SG4 predicts that B4NP2As (P3m1, No. 156) (under an applied pressure of 5 GPa) has a volume per atom of 10 Å³/atom. r2SCAN+D3(BJ) predicts that La4RhAg3 (Pmm2, No. 25) (under biaxial strain of -2.25% in the (100) plane) has a calculated VBM–CBM gap of 0.0 eV. HSE06 gives PtPdGeSi (P4mm, No. 99) a volume per atom of 15 Å³/atom. PBEsol predicts that TeSe3O (P1) (at 4 GPa) has a lattice constant a of 3.959 Å, a unit-cell parameter b of 5.984 Å, a lattice constant c of 9.202 Å, a ρ_calc of 6.035 g/cm^3, an average nearest-neighbor distance of 2.267 Å and a minimum distance from O to its nearest neighbors of 2.010 Å. HSEsol gives PtCo3Ni (R3m, No. 160) (-1.5% axial strain in the [010] direction) a net spin moment of 1.4 Bohr magnetons per atom. HSE06 predicts that K2SnSeTe (P21/m) (+1.5% uniaxial strain along [010]) has a calculated VBM–CBM gap of 1.2 eV. r2SCAN gives delafossite ScAgO2 a lattice constant a of 3.213 Å, a lattice constant c of 18.62 Å, a ρ_calc of 5.532 g/cm^3 and an average nearest-neighbor distance of 2.086 Å. Experiment gives ScAgO2 (R-3m) a = 3.211, c = 18.538 Å (3-layer polytype, powder). PBEsol gives Au6Cd (R-3, No. 148) (under an applied pressure of 5 GPa) a mean density of states in a window of roughly ±0.2 eV centred on E_F of 0.292 states/eV per atom. PBEsol predicts that LaCe2In2 (Imm2) (+0.8% uniaxial strain along [100]) has a longest La bond length in the first coordination shell of 3.844 Å and an average transverse strain of -0.347 %. HSE06 predicts that Li2EuGeS4 (I-42m, No. 121) ((100) plane strained biaxially by +1.5%, remaining dimensions unchanged) has a maximum local spin moment of 6.718 μ_B. HISS predicts that Ba2Ni4Sn3Bi (P-4m2, No. 115) has a mean density of states in a window of roughly ±0.2 eV centred on E_F of 0.323 states/eV per atom. AM05 predicts that cubic CaSiO3 perovskite (Pm-3m) has a CBM effective mass of 0.39 m0. r2SCAN predicts that RbTlAg2Te2 (P-3m1) (P-3m1 order with 25% unlike pairs) has a volume per atom of 32 Å³/atom. DD-RSH-CAM gives VPO5 (P4/nmm) a calculated minimum vertical band gap of 5.098 eV and a median of the optical transition energies of 10.09 eV. LDA predicts that CrSeBr (C2/m, No. 12) has a net spin moment of 1.0 Bohr magnetons per atom. HSE12s predicts that SiMnSe4 (C2/m, No. 12) (under biaxial strain of +1% in the (100) plane) has a calculated VBM–CBM gap of 0.0 eV. PBEsol gives V2WMn2 (R-3m) (remark: without LO-TO splitting) a maximum zone-center phonon frequency (no LO-TO splitting) of 309 cm-1. PBEsol gives FePd3Au (Cmcm, No. 63) a volume per atom of 15 Å³/atom. r2SCAN+SOC gives PdAgZnAl (F-43m, No. 216) a volume per atom of 15 Å³/atom. r2SCAN gives Sr2PdLiAs2 (P-6m2, No. 187) (-1% axial strain in the [010] direction) a mean density of states in a window of roughly ±0.2 eV centred on E_F of 0.440 states/eV per atom, an E_strained − E_unstrained of 0.861 meV per atom and a tension-positive uniaxial stress of -1.076 GPa. HSE06 predicts that CuNb2Sb3 (P-4m2) (remark: doubtful: it includes the strain energy of another functional's geometry) has a formation energy of -0.3 eV/atom. OFR2 predicts that Mo5S6 (P-31c, No. 163) has a mean density of states in a window of roughly ±0.4 eV centred on E_F of 0.653 states/eV per atom. r2SCAN predicts that Sc3Sb2Te (P63/mmc) (+1% uniaxial strain along [1-100]) has a volume per atom of 26 Å³/atom. PET-OMat-S (machine-learned potential) predicts that Zr3Ti2Si3 (Cmcm) (+0.5% biaxial strain in the (100) plane) has a volume per atom of 18 Å³/atom.